At the r2SCAN level, TaSbO5 (Pm) (at 6 GPa) shows a volume of 13.1 Å³ per atom. In the lab, Al2Cu (I4/mcm) shows a volume of 14.96 Å³/atom (diffraction). At the PBEsol level, fluorite-type Al2Cu (Fm-3m) shows a volume of 15.7 Å³ per atom.